DFT results

PBEsol run on tetragonal Hf2Au (I4/mmm) finished: enthalpy of formation = -0.46 eV per atom
PBEsol run on tetragonal InAl2P2As (I-4m2) finished: atomic volume = 22.8 A^3/atom
PBE run on zinc-blende aluminum phosphide, (001) in-plane biaxial strain of -1% finished: hole effective mass (harmonic mean over directions) = 0.355 mₑ
LDA run on rhombohedral zinc germanium nitride (R3m) finished: atomic volume = 11.4 A^3/atom [lab value: ZnGeN2 (Pna21): volume 11.40 Å³/atom (diffraction)]
HSE06 run on LiSbTe2 (R-3m) finished: computed Eg (direct) = 1.068 eV
PET-OMAD-S (machine-learned potential) run on TiCu2In (Fm-3m), on the lattice of TiCu2Al finished: bulk modulus K = 201 GPa
LDA run on beta-cesium chloride (remark: without LO-TO splitting) finished: maximum zone-center phonon frequency (no LO-TO splitting) = 114 cm-1 [lab value: CsCl (Pm-3m): highest zone-centre phonon 101 cm⁻¹ (film, far-infrared transmission)]
LDA run on rock-salt lead selenide (Fm-3m), (001) in-plane biaxial strain of -2.4% finished: atomic volume = 25.8 A^3/atom [lab value: unstrained PbSe (Fm-3m): volume 28.45 Å³/atom (120 K, diffraction)]